DFT results

formula & symmetry & theory & remark & highest phonon wavenumber at q = 0 (without LO–TO splitting) [1/cm] & measured \\
\hline
MgFeCr4O8 & No. 216 & r²SCAN+U & without LO-TO splitting & 683 & - \\
rutile magnesium difluoride & - & DFT-r2SCAN & without LO-TO splitting & 517 & highest zone-centre phonon = 511.2 cm⁻¹ (rutile, single crystal, 300 K, Raman spectroscopy) \\
CdZn2S3 & No. 9 & r²SCANh & without LO-TO splitting & 330 & - \\
iron cobaltite (Co2FeO4) & No. 74 & r²SCAN+U & without LO-TO splitting & 682 & - \\
Ba2LuTaO6 & Fm-3m & r²SCAN0 & without LO-TO splitting & 855 & - \\
cubic barium metastannate & - & r²SCANh & without LO-TO splitting & 628 & highest zone-centre phonon = 723 cm⁻¹ (cubic perovskite, single crystal, LO3 mode, flux-grown, far-IR spectroscopy) \\
Ga4TeSe3 & Cm & r²SCAN+rVV10 & without LO-TO splitting & 302 & - \\
KSbS2 & No. 15 & r²SCAN+rVV10 & without LO-TO splitting & 331 & - \\
CuGaTeS & No. 24 & HSEsol & without LO-TO splitting & 323 & - \\
Ba2Al6O11 & No. 58 & PBE0 & without LO-TO splitting & 939 & - \\
MgHfO3 & R-3 & DFT-HSE06 & without LO-TO splitting & 676 & - \\
Gd2W4O15 & P-1 & r²SCAN+U+rVV10 & without LO-TO splitting & 985 & - \\
RbCO2N5 & No. 9 & r²SCAN+rVV10 & without LO-TO splitting & 1553 & - \\
MgZn2Se3 & Cc & r²SCANh & without LO-TO splitting & 300 & - \\
samarium monoaluminate (SmAlO3) & No. 62 & DFT-r2SCAN & without LO-TO splitting & 760 & - \\
BaNi2(AsO4)2 & No. 148 & r²SCAN+U & without LO-TO splitting & 904 & - \\
Mg2CdO3 & No. 164 & DFT-HSE06 & without LO-TO splitting & 605 & - \\
YScO2(O2) & No. 8 & DFT-r2SCAN & without LO-TO splitting & 905 & - \\
tri-α-PbO2-type zinc tantalate & - & r²SCANh & without LO-TO splitting & 905 & - \\
PbTi2O6 & No. 12 & r²SCANh & without LO-TO splitting & 747 & - \\
CuZn2AlTe4 & No. 82 & DFT-r2SCAN & without LO-TO splitting & 313 & - \\
calcite-type VBO3 & R-3c & r²SCAN+U & without LO-TO splitting & 1214 & - \\
CaGd2O4 & No. 62 & DFT-r2SCAN & without LO-TO splitting & 620 & - \\
NaCl-type baria & - & r²SCAN0 & without LO-TO splitting & 119 & highest zone-centre phonon = 146 cm⁻¹ (infrared TO mode) \\